First-principles data

According to PBEsol, Mo₄W₅ (C2/m, no. 12) (-3% biaxial strain in (001), no Poisson relaxation) has a DOS within ~0.2 eV of EF of 0.513 states/eV per atom, a strain energy of 68.91 meV per atom and a ⟨σ∥⟩ (tension positive) of -25.14 GPa.

According to PBEsol+SOC, fct CoPt (+4.5% biaxial strain in (001), no Poisson relaxation) has a DOS within ~0.2 eV of EF of 1.380 states/eV per atom, a maximum site-projected spin moment of 1.945 μB and a largest absolute orbital contribution to an atom's magnetic moment of 0.109 μB. In experiments on CoPt (P4/mmm), the ordered moment is 1.7 μB (for Co, on a powder).

According to r2SCAN, UOS (P4/nmm) (remark: doubtful) has a DOS within ~0.2 eV of EF of 0.098 states/eV per atom, a spin polarization around the Fermi energy of 98.72 %, an arithmetic mean of the Voigt and Reuss shear moduli of 68.60 GPa, a Young's modulus E in the Hill approximation of 177.4 GPa, an elastic constant C11 of 239.1 GPa and an elastic constant C12 of 107.2 GPa.

According to PBEsol, VCr₂Mn₃ (P4/mmm, no. 123) (shear strain of +2.25% between the [001] and [110] directions) has a DOS within ~0.2 eV of EF of 1.339 states/eV per atom, a strain energy of 1.954 meV per atom and a stress in shear of 2.525 GPa.

According to PBEsol, MnFe₇ (I4/mmm, no. 139) (shear strain of +3.6% between the [100] and [001] directions) has a DOS within ~0.2 eV of EF of 0.992 states/eV per atom, a spin polarization around the Fermi energy of 42.87 %, a maximum site-projected spin moment of 2.253 μB, a strain energy of 6.362 meV per atom and a stress in shear of 5.269 GPa.

At the LDA level, Nb₅S₂ (I4/mmm, no. 139) (remark: doubtful) shows a DOS within ~0.2 eV of EF of 0.689 states/eV per atom.

At the PBEsol level, Au₅Cd₄ (I4/mmm, no. 139) (at the lattice parameters of Au₅Ag₄) shows a DOS within ~0.2 eV of EF of 0.280 states/eV per atom.

According to SCAN+rVV10, VHg (P2₁/m, no. 11) has a DOS within ~0.2 eV of EF of 0.746 states/eV per atom and a mean Fermi velocity ⟨vF⟩ of 3.812 10⁵ m/s.

At the AM05 level, La4BiSbSe2 (P2/m) shows a DOS within ~0.2 eV of EF of 0.465 states/eV per atom.

At the r2SCAN+SOC level, La4AsTe3 (Cmmm) shows a DOS within ~0.2 eV of EF of 0.500 states/eV per atom.

At the LDA level, Ca₅PdAg₄ (P4/mmm, no. 123) shows a DOS within ~0.2 eV of EF of 0.589 states/eV per atom.

At the r2SCAN level, Rh7Ag (Fm-3m) (+2.4% biaxial strain in the (001) plane, other dimensions held) shows a DOS within ~0.2 eV of EF of 1.562 states/eV per atom, a strain energy of 26.20 meV per atom and a ⟨σ∥⟩ (tension positive) of 11.52 GPa.